Simulation summary

tetragonal CaMnRhP2 [#119]
functional: DFT-PBEsol
cell parameter a: 3.935 Å
c: 9.637 Å
density ρ: 5.783 g/cc
mean distance to the closest neighbouring atom: 2.435 Å
minimum interatomic distance: 2.280 Å

Fe6GaGe [P4/mmm], Si substituting for Ge, 1 in 4
functional: DFT-r2SCAN
cell parameter a: 3.640 Å
c: 7.275 Å
average bond length at the dopant site (12 nearest neighbors): 2.551 Å
relative variation of the volume per atom: -0.675 %

B-type yttrium oxide
functional: DFT-r2SCAN
cell parameter a: 13.95 Å
lattice constant b: 3.489 Å
c: 8.613 Å
measured: a = 13.892, b = 3.494, c = 8.614 Å (synchrotron powder XRD, on the paper's own axes)

Zn2HfO4 [Pbam], Ta substituting for Hf, 1 in 4
functional: DFT-r2SCAN
cell parameter a: 5.228 Å
lattice constant b: 9.628 Å
c: 3.239 Å
average bond length at the dopant site (6 nearest neighbors): 2.082 Å
relative variation of the volume per atom: -0.050 %

rhombohedral AgTlO2 [#166], point defect Au(Ag), doped with 11.1% gold
functional: DFT-r2SCAN
cell parameter a: 3.430 Å
c: 19.17 Å
average bond length at the dopant site (2 nearest neighbors): 2.009 Å
relative variation of the volume per atom: 0.015 %

MgCd3S2Se2 [Amm2], Sb substituting for Se, 1 in 8
functional: DFT-r2SCAN
cell parameter a: 4.169 Å
lattice constant b: 8.452 Å
c: 12.14 Å
average bond length at the dopant site (4 nearest neighbors): 2.759 Å
relative variation of the volume per atom: 1.314 %

rhombohedral In6AlAs4Sb3 [#160]
functional: DFT-r2SCAN
cell parameter a: 4.419 Å
c: 75.78 Å

MgAg6Al [P-6m2]
functional: DFT-r2SCAN
cell parameter a: 5.769 Å
c: 4.717 Å